Calculated properties

According to PBEsol, cubic SrBaRu2O6 [Fm-3m] (under 4 GPa) has a calculated bandgap of 0.00 eV. At the RPBE+U level, rhombohedral ordered Mg0.5Cd0.5Se [R3m] shows a calculated bandgap of 1.32 eV. At the HSE06@PBE level, trigonal K2BiAsSnS6 [P3] (+1% isotropic strain within the (0001) plane) shows a calculated bandgap of 1.81 eV. Measurements on Ge2Sb2Te5 (P-3m1) find an optical gap of 0.5 eV (hexagonal). According to rVV10, hexagonal Ge2Sb2Te5 [P-3m1] has a calculated bandgap of 0.32 eV. According to PBE0@PBE, trigonal MgZn3S2Se2 [P3m1] (+2% uniaxial strain parallel to [1-100]) has a calculated bandgap of 3.32 eV. At the r2SCAN level, LuSi2 [P6/mmm] shows a calculated bandgap of 0.00 eV. When unstrained BN (hexagonal, P63/mmc) is measured, the band gap is 6.0 eV (direct). According to r2SCAN, hexagonal BN (+3% isotropic strain within the (0001) plane) has a calculated bandgap of 3.86 eV. According to HSE06@PBE, trigonal ordered Cd0.5Zn0.5Te [P3m1] (+1.5% isotropic strain within the (0001) plane) has a calculated bandgap of 1.32 eV. Measurements on SnSSe (alloy, P-3m1) find a band gap of 1.59 eV (nanostructure, diffuse reflectance). At the GW (G0W0@PBE) level, Janus SnSSe [P3m1] shows a calculated bandgap of 1.30 eV. At the HSE06@PBE level, tetragonal Na3AsS4 [P-42_1c] (+1.2% isotropic strain within the (100) plane) shows a calculated bandgap of 2.56 eV. According to HSE06, monoclinic Ge4Sb3Br3 [P2_1/m] has a calculated bandgap of 0.00 eV. As measured, GeO2 (rutile, P42/mnm) at ambient pressure has a band gap of 4.68 eV. According to HSE06@PBE, argutite (GeO2) (under 3 GPa) has a calculated bandgap of 3.59 eV.